First-principles data

Formula, Symmetry, System, Method, Remark, Result, expt.
ordered TaTe1.5S0.5, -, "atomically thin sheet, on the lattice of Mo2Te3S", DFT (PBEsol), -, density of states within about 0.2 eV of the Fermi level 0.909 states/eV per atom, -
SrNb3S6, R3m, -, DFT (r2SCAN), -, density of states within about 0.2 eV of the Fermi level 0.700 states/eV per atom, -
ordered Sn0.5Ge0.5, P6_3mc, -, rev-vdW-DF2, doubtful, density of states within about 0.2 eV of the Fermi level 0.048 states/eV per atom, -
Fe3Co2Pt, P4/mmm, -, optB88-vdW, -, density of states within about 0.2 eV of the Fermi level 0.770 states/eV per atom; spin polarisation near the Fermi level -56.18 %; largest spin moment on one atom 2.717 μB, -
Ba2TiVS6, P-3m1, -0.75% uniaxial strain along [11-20], DFT (PBEsol), doubtful, density of states within about 0.2 eV of the Fermi level 0.334 states/eV per atom, -
Co3Cu4, R-3m, -, DFT-LDA, -, density of states within about 0.2 eV of the Fermi level 1.020 states/eV per atom; spin polarisation near the Fermi level -59.39 %; largest spin moment on one atom 1.387 μB, -
FeCoNi, Imm2, -, revTPSS, -, density of states within about 0.2 eV of the Fermi level 0.987 states/eV per atom; mean Fermi velocity 2.707 10⁵ m/s; spin polarisation near the Fermi level -67.64 %; largest spin moment on one atom 2.481 μB, -
rock-salt zirconium(III) nitride, -, -, DFT (PBEsol), -, density of states within about 0.2 eV of the Fermi level 0.334 states/eV per atom; mean Fermi velocity 10.19 10⁵ m/s, -
AlTaSe4, P-6m2, -, r²SCAN+rVV10, -, density of states within about 0.2 eV of the Fermi level 0.973 states/eV per atom, -
B2 IrAl, Pm-3m, -, WC, doubtful, density of states within about 0.2 eV of the Fermi level 0.238 states/eV per atom, -
carborundum, R3m, -, GFN1-xTB (tight binding), -, density of states within about 0.2 eV of the Fermi level 0.227 states/eV per atom, -
In2B3As5, Imm2, -, DFT (PBEsol), -, density of states within about 0.2 eV of the Fermi level 0.038 states/eV per atom, -
gold, -, at 16 GPa, DFT (PBEsol), -, density of states within about 0.2 eV of the Fermi level 0.269 states/eV per atom; mean Fermi velocity 13.77 10⁵ m/s; melting point 1929 K, Au (Fm-3m) at ambient pressure: melting point 1338 K
TaRu, R-3m, -, LAK, -, density of states within about 0.2 eV of the Fermi level 1.062 states/eV per atom; mean Fermi velocity 4.244 10⁵ m/s, -
AlB2N2P, Imm2, -, DFT-LDA, -, density of states within about 0.2 eV of the Fermi level 0.098 states/eV per atom, -
Mg2AgCd, Fm-3m, at 4 GPa, revPBE+D3(BJ), -, density of states within about 0.2 eV of the Fermi level 0.247 states/eV per atom; mean Fermi velocity 13.17 10⁵ m/s, -